crystal; symmetry; case; functional; remark; result; experimental value
AlAs; -; Sn_Al defect, with 25% tin; DFT-r2SCAN; -; "calculated widest gap near the Fermi level 0.757 eV; calculated gap between filled and empty levels 0.000 eV"; undoped AlAs (F-43m): band gap = 2.16 eV (298 K)
Ga2AlAs3; #119; Vac_Ga^{×} defect, 30-atom supercell; DFT-PBEsol; doubtful: the moment doesn't fit the electron count, so bands are partly filled on this k-mesh; "calculated widest gap near the Fermi level 0.741 eV; calculated gap between filled and empty levels 0.000 eV"; -
ordered In0.75Ga0.25N; #166; Vac_N^{×} defect (next to 3 Ga and 3 In), 32-atom supercell; DFT-HSE06; -; "calculated widest gap near the Fermi level 0.353 eV; calculated gap between filled and empty levels 0.000 eV"; -
ScSi2TaO8; #82; -; M05-2X; -; "calculated widest gap near the Fermi level 8.625 eV; calculated gap between filled and empty levels 8.625 eV"; -
Cs4Ag2PBi; #38; Bi_Ag^{×} defect, 32-atom supercell; DFT-r2SCAN; -; "calculated widest gap near the Fermi level 0.608 eV; calculated gap between filled and empty levels 0.608 eV"; -
Be3CdZn3S7; R3m; neutral Li interstitial, 42-atom cell; DFT-HSE06; -; "calculated widest gap near the Fermi level 2.816 eV; calculated gap between filled and empty levels 0.000 eV"; -
LiScAuAl; #216; Yb_Sc defect, substituted fraction x = 1/8; DFT-HSE06; 4f levels left out; "calculated widest gap near the Fermi level 0.566 eV; calculated gap between filled and empty levels 0.000 eV"; -
ScIn4AlN6; C2; neutral Sc-on-In antisite (site 4 of 4), 36-atom cell; DD-r2SCANH; -; "calculated widest gap near the Fermi level 2.518 eV; calculated gap between filled and empty levels 2.518 eV"; -
ordered Sn0.125Si0.875C; #42; Ge_Si defect (site 1 of 3), substituted fraction x = 1/14; DFT-HSE06; -; "calculated widest gap near the Fermi level 2.124 eV; calculated gap between filled and empty levels 2.124 eV"; -
NaAu3TiTe4; P-43m; neutral Na-on-Au antisite, 36-atom cell; LAK; -; "calculated widest gap near the Fermi level 1.037 eV; calculated gap between filled and empty levels 1.037 eV"; -
Al7P3As4; #8; -; DD-r2SCANH; -; "calculated widest gap near the Fermi level 2.276 eV; calculated gap between filled and empty levels 2.276 eV"; -
chalcopyrite CuAlSe2; I-42d; Sb substituting for Al, 1 in 8; GW (G₀W₀@r2SCAN); -; "calculated widest gap near the Fermi level 1.387 eV; calculated gap between filled and empty levels 1.387 eV"; undoped CuAlSe2 (I-42d): band gap = 2.67 eV (295 K)
Cd4Zn2S3Te3; #156; Hg_Cd defect (site 2 of 4), substituted fraction x = 1/12; HSE12; -; "calculated widest gap near the Fermi level 1.169 eV; calculated gap between filled and empty levels 1.169 eV"; -
K2NiF4-type Ca2SiO4; I4/mmm; Au substituting for Ca, 1 in 10; DFT-HSE06; -; "calculated widest gap near the Fermi level 2.840 eV; calculated gap between filled and empty levels 1.119 eV; net spin moment of the cell 1 μB; largest spin moment on one atom 0.489 μB"; -
CaIrO3-type MgSiO3; -; -; r2SCAN-L; -; "calculated widest gap near the Fermi level 5.516 eV; calculated gap between filled and empty levels 5.516 eV"; MgSiO3 (enstatite, Pbca): band gap = 8.8 eV (300 K, normal-incidence specular reflectance)
Sr2ZnAsBi; #11; -; DFT-HSE06; -; "calculated widest gap near the Fermi level 0.644 eV; calculated gap between filled and empty levels 0.644 eV"; -
YScAlInN4; #10; Sc_Al^{×} defect, 32-atom supercell; DFT-HSE06; -; "calculated widest gap near the Fermi level 2.312 eV; calculated gap between filled and empty levels 2.312 eV"; -
ZnSi34C35; R3; -; DFT-r2SCAN; -; "calculated widest gap near the Fermi level 1.885 eV; calculated gap between filled and empty levels 0.000 eV"; -
MgCoF5; C2/c; neutral Mg vacancy, 28-atom cell; DFT-r2SCAN; not the ground state; "calculated widest gap near the Fermi level 0.407 eV; calculated gap between filled and empty levels 0.000 eV"; -
Be2Zn3S3Se2; #160; -; DD-RSH-CAM; -; "calculated widest gap near the Fermi level 3.805 eV; calculated gap between filled and empty levels 3.805 eV"; -
wurtzite MgSe; P63mc; Ag substituting for Mg, 1 in 24; HSE03; -; "calculated widest gap near the Fermi level 2.545 eV; net spin moment of the cell 1 μB; largest spin moment on one atom 0.316 μB"; undoped MgSe (zinc blende, F-43m): band gap = 4.05 eV (300 K)
ordered ReSe0.5Te1.5; #2; Re_i^{×} defect, 36-atom supercell; DFT-HSE06; -; "calculated widest gap near the Fermi level 0.441 eV; calculated gap between filled and empty levels 0.441 eV; net spin moment of the cell 1 μB; largest spin moment on one atom 0.592 μB"; -
BaLaNO; Pca21; -; DFT-HSE06; -; "calculated widest gap near the Fermi level 2.028 eV; calculated gap between filled and empty levels 2.028 eV"; -
pyrite PtN2; -; Rh_Pt defect, substituted fraction x = 1/16; DFT-HSE06; -; "calculated widest gap near the Fermi level 2.147 eV; calculated gap between filled and empty levels 0.000 eV"; -
Na2PtS2; Cmc21; -; DD-RSH-CAM; -; "calculated widest gap near the Fermi level 2.910 eV; calculated gap between filled and empty levels 2.910 eV"; -
GeAl2O4; Ama2; neutral O interstitial, 42-atom cell; Hartree-Fock; -; "calculated widest gap near the Fermi level 12.10 eV; calculated gap between filled and empty levels 12.10 eV"; -
cubic perovskite SrSiO3; -; Zr_Sr defect, substituted fraction x = 1/8; DFT-HSE06; doubtful: the moment doesn't fit the electron count, so bands are partly filled on this k-mesh; "calculated widest gap near the Fermi level 4.646 eV; calculated gap between filled and empty levels 0.000 eV; net spin moment of the cell 1.75 μB; largest spin moment on one atom 1.249 μB"; -
cassiterite (SnO2); -; Se_Sn defect, substituted fraction x = 1/8; GW (G₀W₀@PBEsol); -; "calculated widest gap near the Fermi level 2.749 eV; calculated gap between filled and empty levels 2.749 eV"; undoped SnO2 (P42/mnm): band gap = 3.5 eV (approximate)
K2AsHF6; P1; neutral F vacancy (site 2 of 6), 30-atom cell; DD-r2SCANH; -; "calculated widest gap near the Fermi level 6.396 eV; calculated gap between filled and empty levels 6.396 eV; net spin moment of the cell 1 μB; largest spin moment on one atom 0.450 μB"; -
Na4MgGe2Se6; C2; Ca substituting for Na (site 4 of 4), 1 in 8; DFT-HSE06; -; "calculated widest gap near the Fermi level 2.366 eV; calculated gap between filled and empty levels 0.000 eV"; undoped Na4MgGe2Se6 (C2): band gap = 2.53 eV (UV-vis-NIR diffuse reflectance)
SrGa4O7; C2/c; -; TASK; -; "calculated widest gap near the Fermi level 4.495 eV; calculated gap between filled and empty levels 4.495 eV"; -
TaIrCoAl; R3m; -; r2SCANh; -; "calculated widest gap near the Fermi level 1.073 eV; calculated gap between filled and empty levels 1.073 eV; largest spin moment on one atom 1.774 μB"; -